First-principles data

## NbMn (Cmmm, No. 65)
DFT-PBE results
DOS within ~0.2 eV of EF: 1.091 states/eV per atom
⟨vF⟩: 4.275 10⁵ m/s
spin polarization around the Fermi energy: 34.95 %
maximum local spin moment: 1.118 μ_B

## VPtNi (Pmmm, No. 47), -1.5% (001) biaxial strain
DFT-PBEsol results
DOS within ~0.2 eV of EF: 0.763 states/eV per atom
E(ε) − E(0): 8.781 meV atom⁻¹
average of the two in-plane principal stresses (tension taken as positive): -7.524 GPa

## TiCrC2 (P4/mmm, No. 123)
DFT (LDA) results
remark: doubtful
DOS within ~0.2 eV of EF: 0.635 states/eV per atom
⟨vF⟩: 3.545 10⁵ m/s

## Cu2TlS2 (I4/mmm, No. 139)
rev-vdW-DF2 results
DOS within ~0.2 eV of EF: 0.579 states/eV per atom

## TaWTe4 (P-6m2, No. 187), (0001) in-plane biaxial strain of -3%, no out-of-plane cell relaxation
rev-vdW-DF2 results
DOS within ~0.2 eV of EF: 0.701 states/eV per atom
average of the two in-plane principal stresses (tension taken as positive): -4.950 GPa

## TiWO5 (Amm2, No. 38), under uniaxial strain of -0.8% in the [010] direction
DFT (LDA) results
DOS within ~0.2 eV of EF: 0.092 states/eV per atom
E(ε) − E(0): 0.903 meV atom⁻¹
σ (uniaxial, tension positive): -2.576 GPa

## Mn2SeTe (P-6m2, No. 187)
DFT-PBEsol results
remark: doubtful
DOS within ~0.2 eV of EF: 0.106 states/eV per atom

## Fe2CoGa (P4/mmm, No. 123)
DFT-PBE results
DOS within ~0.2 eV of EF: 0.735 states/eV per atom
⟨vF⟩: 2.315 10⁵ m/s
spin polarization around the Fermi energy: -75.02 %
shear modulus (VRH average): 63.17 GPa
isotropic Young's modulus in the Voigt–Reuss–Hill (VRH) scheme: 169.4 GPa
elastic constant C11: 212.5 GPa

## PtSi (P63mc)
MS2 results
remark: doubtful
DOS within ~0.2 eV of EF: 0.321 states/eV per atom
⟨vF⟩: 9.535 10⁵ m/s

## InGa3P3Sb (Pmm2), -2.4% uniaxial strain along [100]
optB88-vdW results
DOS within ~0.2 eV of EF: 0.043 states/eV per atom
E(ε) − E(0): 4.400 meV atom⁻¹
σ (uniaxial, tension positive): -2.286 GPa

## ε-NbN (P63/mmc), started as P63/mmc
DFT-PBEsol results
DOS within ~0.2 eV of EF: 0.594 states/eV per atom

## HfZrN2 (P4/mmm, No. 123), (001) in-plane biaxial strain of +2.4%, no out-of-plane cell relaxation
LAK results
DOS within ~0.2 eV of EF: 0.315 states/eV per atom
⟨vF⟩: 9.988 10⁵ m/s

## PtRu3GeSi3 (Pm, No. 6), in the PtNi3GeSi3 lattice
DFT-PBEsol results
DOS within ~0.2 eV of EF: 0.619 states/eV per atom

## NiPd (R-3m)
DFT-PBEsol results
DOS within ~0.2 eV of EF: 1.588 states/eV per atom
⟨vF⟩: 2.945 10⁵ m/s
spin polarization around the Fermi energy: -76.33 %
maximum local spin moment: 0.804 μ_B

## Pt2Si (P-62m), +3.6% uniaxial strain along [0001], other dimensions held
DFT-PBEsol results
DOS within ~0.2 eV of EF: 0.223 states/eV per atom

## TiSnSe4, nanosheet, ε_biax = +3.2% in plane
DFT-PBE results
remark: doubtful
DOS within ~0.2 eV of EF: 0.233 states/eV per atom

## molybdenum ditelluride, nanosheet, ε_biax = +1.5% in plane
BLYP results
DOS within ~0.2 eV of EF: 0.211 states/eV per atom
E(ε) − E(0): 4.741 meV atom⁻¹
mean in-plane 2D stress (positive = tensile): 1.382 N/m

## Zr3Pt (P63/mmc)
DFT-PBEsol results
DOS within ~0.2 eV of EF: 1.080 states/eV per atom

## InAlNSb (R3m, No. 160), P = 4 GPa
DFT-PBEsol results
DOS within ~0.2 eV of EF: 0.239 states/eV per atom

## Zr2CN (P4/mmm, No. 123)
revPBE results
DOS within ~0.2 eV of EF: 0.249 states/eV per atom
⟨vF⟩: 8.016 10⁵ m/s

## BaMnSb2 (I4/mmm)
DFT-PBE results
remark: not the ground state
DOS within ~0.2 eV of EF: 0.815 states/eV per atom
spin polarization around the Fermi energy: -17.11 %
maximum local spin moment: 3.761 μ_B
expt.: ordered moment = 3.95 μB (for Mn, at 4 K, by neutron diffraction, on a single crystal)

## Ti2NbTa2C5 (R3m)
DFT-PBE results
DOS within ~0.2 eV of EF: 0.312 states/eV per atom

## TiHfCSi (R3m)
TPSS results
DOS within ~0.2 eV of EF: 0.384 states/eV per atom
⟨vF⟩: 4.923 10⁵ m/s

## Bi2AsTe3 (P-3m1, No. 164)
DFT-PBEsol results
remark: doubtful: the k-mesh, or the interpolation on it, may be too coarse
DOS within ~0.2 eV of EF: 0.722 states/eV per atom